Task: estimate the PET-OMAD-S (machine-learned potential) result for trigonal HfTaNbN3 (P3m1).
Answer: formation enthalpy -1.40 eV per atom

Q: What does RPA@r2SCAN give for tetragonal HgHF (P4/nmm)?
A: The formation enthalpy is -0.26 eV per atom.

Task: estimate the GGA-PBEsol result for orthorhombic HfMo2N2 (Immm).
Answer: formation enthalpy -0.78 eV per atom

Q: What does r2SCAN+SOC give for stumpflite (PtSb)?
A: The formation enthalpy is -0.38 eV per atom.
In the lab, it shows a formation enthalpy of -105 kJ/mol (298.15 K, direct synthesis calorimetry).

Task: estimate the SOGGA result for hexagonal V4InAlC2 (P-6m2).
Answer: formation enthalpy -0.50 eV per atom

Q: What does rVV10 give for triclinic C18H12Cl4 (P-1) (remark: doubtful: the cell isn't fully relaxed)?
A: The formation enthalpy is -0.11 eV per atom.

Q: What does PET-OMat-S (machine-learned potential) give for antiperovskite Co3CuN?
A: The formation enthalpy is 0.02 eV per atom.

Task: estimate the OFR2 result for tetragonal MnAu9Ni2 (P4/mmm) (remark: doubtful: it includes the strain energy of another functional's geometry).
Answer: formation enthalpy 0.04 eV per atom